As measured, InSe (R3m) has a = 4 Å (rhombohedral, X-ray diffraction) and a density of 5.59 g/cm³ (rhombohedral). HSE06+D3 gives rhombohedral indium monoselenide a length of lattice vector a of 4.026 Å, a length of lattice vector c of 25.74 Å, a ρ of 5.344 g cm⁻³, a nearest-neighbor distance averaged over all atoms of 2.639 Å, a minimum distance from In to its nearest neighbors of 2.639 Å and a maximum distance from In to its first-shell neighbors of 2.788 Å. r2SCAN predicts that ordered InP$_{0.6}$As$_{0.4}$ (R3m) has a length of lattice vector a of 4.233 Å, a length of lattice vector c of 51.86 Å, a ρ of 5.057 g cm⁻³ and a nearest-neighbor distance averaged over all atoms of 2.575 Å. Experimentally, unstrained In6WO12 (R-3) has a = 9.494, c = 8.952 Å. r2SCAN predicts that In$_{6}$WO$_{12}$ (R-3) (-2.4% uniaxial strain along [0001]) has a length of lattice vector a of 9.597 Å, a length of lattice vector c of 8.736 Å, a ρ of 7.612 g cm⁻³, a nearest-neighbor distance averaged over all atoms of 2.024 Å, a minimum distance from In to its nearest neighbors of 2.083 Å and a maximum distance from In to its first-shell neighbors of 2.300 Å. HSE06 predicts that CsLiI2 (P4/nmm) has a length of lattice vector a of 5.621 Å, a length of lattice vector c of 10.74 Å, a ρ of 3.854 g cm⁻³ and a nearest-neighbor distance averaged over all atoms of 3.071 Å. r2SCAN predicts that ordered Mg$_{0.2}$Hg$_{0.8}$S$_{0.8}$Se$_{0.2}$ (R3m) (-0.8% biaxial strain in the (0001) plane) has a length of lattice vector a of 4.170 Å, a length of lattice vector c of 51.47 Å, a ρ of 6.646 g cm⁻³, a nearest-neighbor distance averaged over all atoms of 2.536 Å, a minimum distance from Mg to its nearest neighbors of 2.447 Å and a maximum distance from Mg to its first-shell neighbors of 2.549 Å. HSE06 gives MgAg$_{2}$SnS$_{4}$ (P-42m) (-2% biaxial strain in the (001) plane) a length of lattice vector a of 5.549 Å, a length of lattice vector c of 6.163 Å, a ρ of 4.261 g cm⁻³, a nearest-neighbor distance averaged over all atoms of 2.452 Å, a minimum distance from S to its nearest neighbors of 2.407 Å and a maximum distance from S to its first-shell neighbors of 2.566 Å. Experiment gives unstrained ZnSe (wurtzite, P63mc) a = 3.996 Å (298 K, metastable phase) and a density of 5.266 g/cm³. r2SCAN predicts that 2H-zinc selenide (+1% biaxial strain in the (11-20) plane) has a length of lattice vector a of 4.021 Å, a length of lattice vector c of 6.639 Å, a ρ of 5.204 g cm⁻³, a nearest-neighbor distance averaged over all atoms of 2.459 Å, a minimum distance from Se to its nearest neighbors of 2.459 Å and a maximum distance from Se to its first-shell neighbors of 2.473 Å. r2SCAN predicts that BaMgAu$_{2}$Zn (I-4m2) has a length of lattice vector a of 4.372 Å, a length of lattice vector c of 12.51 Å, a ρ of 8.624 g cm⁻³ and a nearest-neighbor distance averaged over all atoms of 2.856 Å. When CuInO2 (R-3m) is measured, a = 3.29, c = 17.39 Å (3-layer polytype, powder). r2SCAN predicts that delafossite CuInO2 (R-3m) has a length of lattice vector a of 3.307 Å, a length of lattice vector c of 17.32 Å, a ρ of 6.388 g cm⁻³, a nearest-neighbor distance averaged over all atoms of 1.917 Å and a nearest-neighbor distance averaged over O atoms of 1.829 Å. HSE06 gives HIrSSe (R3m) a length of lattice vector a of 3.691 Å, a length of lattice vector c of 18.88 Å, a ρ of 6.807 g cm⁻³ and a nearest-neighbor distance averaged over all atoms of 1.895 Å. Measurements on Fe3Pt (Pm-3m) find a = 3.727 Å. r2SCAN predicts that L12-ordered Fe$_{3}$Pt has a length of lattice vector a of 3.746 Å, a ρ of 11.46 g cm⁻³, a nearest-neighbor distance averaged over all atoms of 2.649 Å and a mean interatomic distance between iron and its 12 nearest neighbouring atoms of 2.649 Å. PBEsol gives NbRuIr (P6$_{3}$/mmc) a length of lattice vector a of 4.391 Å, a length of lattice vector c of 5.421 Å, a ρ of 14.17 g cm⁻³ and a nearest-neighbor distance averaged over all atoms of 2.594 Å. r2SCAN predicts that ordered In$_{0.25}$Al$_{0.75}$N (P3m1) (+1% uniaxial strain along [0001]) has a length of lattice vector a of 3.196 Å, a length of lattice vector c of 10.57 Å, a ρ of 4.472 g cm⁻³, a nearest-neighbor distance averaged over all atoms of 1.916 Å, a minimum distance from N to its nearest neighbors of 1.873 Å and a maximum distance from N to its first-shell neighbors of 2.073 Å. r2SCAN gives VTaGe$_{4}$ (C2/m) (at 5 GPa) a length of lattice vector a of 8.887 Å, a unit-cell edge length b of 3.285 Å, a length of lattice vector c of 6.576 Å, a ρ of 9.726 g cm⁻³, a nearest-neighbor distance averaged over all atoms of 2.657 Å and a minimum distance from Ge to its nearest neighbors of 2.643 Å. r2SCAN predicts that ordered GaP$_{0.625}$Sb$_{0.375}$ (Pm) has a length of lattice vector a of 6.614 Å, a unit-cell edge length b of 4.019 Å, a length of lattice vector c of 13.95 Å, a ρ of 4.826 g cm⁻³, a nearest-neighbor distance averaged over all atoms of 2.412 Å and an interaxial angle β in the conventional cell of 90.01 deg. In experiments on HfVF6 (Fm-3m), a = 8.042 Å (diffraction). r2SCAN predicts that HfVF6 (Fm-3m) has a length of lattice vector a of 8.124 Å, a ρ of 4.255 g cm⁻³ and a nearest-neighbor distance averaged over all atoms of 2.008 Å. r2SCAN predicts that TaCu (Pmmn) has a length of lattice vector a of 2.952 Å, a unit-cell edge length b of 3.548 Å, a length of lattice vector c of 5.729 Å, a ρ of 13.53 g cm⁻³ and a nearest-neighbor distance averaged over all atoms of 2.639 Å. r2SCAN gives HfZrMoN$_{3}$ (P-6m2) a length of lattice vector a of 3.051 Å, a length of lattice vector c of 16.64 Å, a ρ of 10.09 g cm⁻³ and a nearest-neighbor distance averaged over all atoms of 2.211 Å. r2SCAN gives ordered Sr$_{0.5}$Ca$_{0.5}$N$_{2}$ (C2) (+1% uniaxial strain along [010]) a length of lattice vector a of 6.429 Å, a unit-cell edge length b of 4.070 Å, a length of lattice vector c of 6.657 Å, a ρ of 3.614 g cm⁻³, a nearest-neighbor distance averaged over all atoms of 1.617 Å and a minimum distance from Ca to its nearest neighbors of 2.313 Å. In experiments on Sc2S3 (orthorhombic, Fddd) at ambient pressure, the density is 2.91 g/cm³ (298 K). r2SCAN gives scandium(III) sulfide (Sc$_{2}$S$_{3}$) (R-3) (at 1.5 GPa) a length of lattice vector a of 6.381 Å, a length of lattice vector c of 18.11 Å, a ρ of 2.904 g cm⁻³, a nearest-neighbor distance averaged over all atoms of 2.534 Å, a minimum distance from S to its nearest neighbors of 2.526 Å and a maximum distance from S to its first-shell neighbors of 2.637 Å. r2SCAN predicts that Cs2CaCd2Se4 (C2/m) (-2% biaxial strain in the (010) plane) has a length of lattice vector a of 16.23 Å, a unit-cell edge length b of 4.443 Å, a length of lattice vector c of 8.287 Å, a ρ of 4.946 g cm⁻³, a nearest-neighbor distance averaged over all atoms of 2.889 Å and a minimum distance from Cd to its nearest neighbors of 2.572 Å. r2SCAN gives CuAg2SnTe4 (I-42m) a length of lattice vector a of 6.146 Å, a length of lattice vector c of 13.08 Å, a ρ of 6.105 g cm⁻³ and a nearest-neighbor distance averaged over all atoms of 2.645 Å. HSE06 gives ordered Sr$_{0.5}$Ca$_{0.5}$O$_{2}$ (P2/c) a length of lattice vector a of 6.952 Å, a unit-cell edge length b of 3.761 Å, a length of lattice vector c of 7.206 Å, a ρ of 3.812 g cm⁻³, a nearest-neighbor distance averaged over all atoms of 1.801 Å and an interaxial angle β in the conventional cell of 117.6 deg. As measured, GeSe2O6 (P21/c) has a density of 4.336 g/cm³ (α, monoclinic, single crystal, X-ray density from lattice parameters). r2SCAN predicts that GeSe$_{2}$O$_{6}$ (P2$_{1}$/c) has a length of lattice vector a of 5.068 Å, a unit-cell edge length b of 6.878 Å, a length of lattice vector c of 8.831 Å, a ρ of 4.255 g cm⁻³, a nearest-neighbor distance averaged over all atoms of 1.734 Å and an interaxial angle β in the conventional cell of 124.1 deg. r2SCAN gives ordered Cd$_{0.5}$Zn$_{0.5}$S$_{0.5}$Se$_{0.5}$ (Pmm2) (-1.2% biaxial strain in the (001) plane) a length of lattice vector a of 3.981 Å, a unit-cell edge length b of 4.030 Å, a length of lattice vector c of 5.920 Å, a ρ of 5.050 g cm⁻³, a nearest-neighbor distance averaged over all atoms of 2.428 Å and a minimum distance from Se to its nearest neighbors of 2.450 Å. r2SCAN gives ordered CuIn$_{0.5}$Ga$_{0.5}$SeTe (C2) a length of lattice vector a of 8.379 Å, a unit-cell edge length b of 11.81 Å, a length of lattice vector c of 5.924 Å, a ρ of 5.798 g cm⁻³, a nearest-neighbor distance averaged over all atoms of 2.499 Å and an interaxial angle β in the conventional cell of 134.9 deg. PBEsol gives BaAuAgSn$_{2}$ (F222) a length of lattice vector a of 6.793 Å, a unit-cell edge length b of 6.761 Å, a length of lattice vector c of 11.28 Å, a ρ of 8.712 g cm⁻³, a nearest-neighbor distance averaged over all atoms of 2.946 Å and a mean interatomic distance between tin and its 5 nearest neighbouring atoms of 2.788 Å. r2SCAN gives ScInAl2N4 (P2/m) (+1% biaxial strain in the (001) plane) a length of lattice vector a of 5.311 Å, a unit-cell edge length b of 3.092 Å, a length of lattice vector c of 5.322 Å, a ρ of 5.434 g cm⁻³, a nearest-neighbor distance averaged over all atoms of 2.124 Å and a minimum distance from In to its nearest neighbors of 2.261 Å. In the lab, Tl3AsO4 (P63) shows a = 8.526, c = 5.238 Å (single crystal, 298 K, single-crystal X-ray diffraction). PBEsol gives Tl3AsO4 (P63) a length of lattice vector a of 8.664 Å, a length of lattice vector c of 5.175 Å, a ρ of 7.424 g cm⁻³ and a nearest-neighbor distance averaged over all atoms of 2.011 Å. r2SCAN predicts that InGa$_{2}$N$_{2}$As (Imm2) has a length of lattice vector a of 3.489 Å, a unit-cell edge length b of 3.629 Å, a length of lattice vector c of 15.13 Å, a ρ of 6.192 g cm⁻³, a nearest-neighbor distance averaged over all atoms of 2.103 Å and a mean interatomic distance between arsenic and its 4 nearest neighbouring atoms of 2.460 Å. As measured, BaSi2 (P4332) has a = 6.715 Å (cubic SrSi2 type, metastable phase). As measured, BaSi2 (orthorhombic BaSi2 type, Pnma) has a density of 3.68 g/cm³. HSE06 predicts that cubic barium disilicide has a length of lattice vector a of 6.717 Å, a ρ of 4.242 g cm⁻³, a nearest-neighbor distance averaged over all atoms of 2.756 Å, a minimum distance from Ba to its nearest neighbors of 3.379 Å and a maximum distance from Ba to its first-shell neighbors of 3.413 Å. r2SCAN gives ordered Mg$_{0.25}$Cd$_{0.25}$Zn$_{0.5}$S (P-42m) a length of lattice vector a of 5.549 Å, a length of lattice vector c of 5.636 Å, a ρ of 3.786 g cm⁻³, a nearest-neighbor distance averaged over all atoms of 2.386 Å and a mean interatomic distance between sulfur and its 4 nearest neighbouring atoms of 2.417 Å.